Simulation summary

Within PBEsol, neutral V_N in LaRuNAs (P4/nmm) (32 atoms per supercell) is found to have an average DOS within approximately ±0.4 eV of the Fermi level of 0.487 states/eV per atom. Cu2ZnBr4 (I-42m) was studied in r²SCAN, where its computed direct gap E_g,dir equals 1.587 eV. Pt_Ag in AgCN4H4 (P-1) (substitution level 1/4) was studied in rVV10 (remark: doubtful: the cell isn't fully relaxed), where its total spin moment per cell equals 1 μB and its maximum atom-resolved spin moment equals 0.386 μB. C_N (6-fold site) in ZnHfN2 (P3m1) (substitution level 1/18) was studied in PBEsol, where its ΔE_sub equals 3.11 eV. P_Se (site 1 of 2) in a sheet of Ge4SSe2Te (substitution level 1/8) was studied in PBEsol, where its cell length a equals 3.877 Å, its lattice parameter b equals 8.270 Å, its vertical height h between the lowest and highest atoms equals 2.939 Å, its mean dopant-site bond length (CN = 3) equals 2.470 Å and its ΔA_atom/A_atom equals -1.727 %. Fe2Pd8Al (C2/m) was studied in PBEsol, where its volume equals 14.1 Å3/atom. Pd2Pt2SiGe (Imma) was studied in PBEsol, where its computed bandgap energy equals 0.00 eV. Within TASK, the (001) facet of Bi3Te2Se2 (C2/m) (14.8 Å slab) is found to have a vacuum work function of 3.62 eV. Within PET-MAD-S 1.6 (machine-learned potential), La2Pt2SiGe3 (Amm2) is found to have a speed of sound (shear waves, polycrystal) of 2.097 km/s and a Debye temperature from elastic constants of 253.6 K. A neutral Cd interstitial in FrCdCl3 (Pm-3m) (40-atom cell, from the pure elements) was studied in HSE06 (remark: doubtful: it includes the strain energy of another functional's geometry), where its defect formation enthalpy ΔH_f equals 3.74 eV. Within r²SCAN, the (010) surface of Ca2AlGeAs (P21/m) (12.7 Å film) is found to have an ionization potential of 3.78 eV. Within HSEsol, a two-dimensional (2D) nanosheet of Mn2GeI6 is found to have an ionization potential of 6.61 eV. Within PBEsol, Ba3Al2Sn2 (Immm) is found to have a volume of 34.5 Å3/atom. In the lab, Ba3Al2Sn2 (Immm) shows a volume of 35.41 Å³/atom (diffraction). Ta_Te in beta-tellurium(VI) oxide (x_Ta = 25%) was studied in mBEEF, where its total spin moment per cell equals 1 μB and its maximum atom-resolved spin moment equals 0.134 μB. Sc substituting for V in V (Im-3m) (1 in 32) was studied in r²SCAN, where its average DOS within approximately ±0.4 eV of the Fermi level equals 1.582 states/eV per atom. Within r²SCAN, Cs_K (9-fold site) in Ruddlesden-Popper K3Ni2F7 (substitution level 1/6) (remark: not the ground state) is found to have a cell length a of 4.039 Å, a lattice parameter c of 21.58 Å, a mean dopant-site bond length (CN = 9) of 2.901 Å and a per-atom volume change ΔV/V_0 of 4.320 %. MgVI4 (P2/m) was studied in r²SCAN+D3(BJ), where its reciprocal of the direction-averaged inverse hole effective mass equals 2.478 mₑ and its maximum atom-resolved spin moment equals 2.794 μB. Within PET-OMat-S (machine-learned potential), Zr4CoPd (P4/mcc) is found to have a volume of 19.4 Å3/atom. Within HSE06, Fe_Pt (site 1 of 3) in Co4Pt5Zn (P4/mmm) (x_Fe = 20%) is found to have an average DOS within approximately ±0.4 eV of the Fermi level of 0.300 states/eV per atom, a DOS spin polarization near E_F of -33.50 %, a total spin moment per cell of 12.67 μB and a maximum atom-resolved spin moment of 3.262 μB. The (100) facet of Ba2MgS2I2 (I4/mmm) (5.0 Å slab) was studied in r²SCAN, where its surface energy per unit area equals 0.37 J/m^2. Within BEEF-vdW, In_Ga in Ni2GaGeO6 (R3) (substitution level 1/4) is found to have an average DOS within approximately ±0.4 eV of the Fermi level of 0.231 states/eV per atom, a DOS spin polarization near E_F of 89.85 %, a total spin moment per cell of 12 μB and a maximum atom-resolved spin moment of 1.317 μB. Within HSE06, the (100) surface of Nb6WPt (I4/mmm) (4.6 Å film) is found to have an average DOS within approximately ±0.2 eV of the Fermi level of 0.853 states/eV per atom. Sb4As2S3Se6 (P-1) was studied in rev-vdW-DF2, where its energy relative to the composition-weighted average of Sb2SSe2 and As2SSe2 in their R-3m forms equals 4.812 meV/atom. Zn2Cd3STe4 (P1) was studied in Stillinger-Weber (force field), where its volume equals 29.7 Å3/atom.